First-principles data

Formula; Symmetry; Theory; Average volume per atom [Å^3/atom]; lab value
tetradymite (Bi2Te2S); R-3m; r2SCAN+rVV10; 31.9; volume = 32.29 Å³/atom (diffraction)
MnSrSi; P4/nmm, #129; r2SCAN+rVV10; 23.1; -
Pt3SbP5; P3, #143; HSE06 hybrid DFT; 16.5; -
Cu3Hf; P63/mmc, #194; r2SCAN meta-GGA; 14.1; -
HgTe; Pnma, #62; r2SCAN+rVV10; 32.4; HgTe (F-43m): volume = 33.50 Å³/atom (diffraction)
Ru2Zr2C3; C2/m, #12; PBE0; 12.5; -
SnNi2Y5; I4/mcm, #140; r2SCAN meta-GGA; 24.7; -
Li4RhH5; I4/m; r2SCAN meta-GGA; 7.9; Li4RhH5 (Cmcm): volume = 7.78 Å³/atom (diffraction)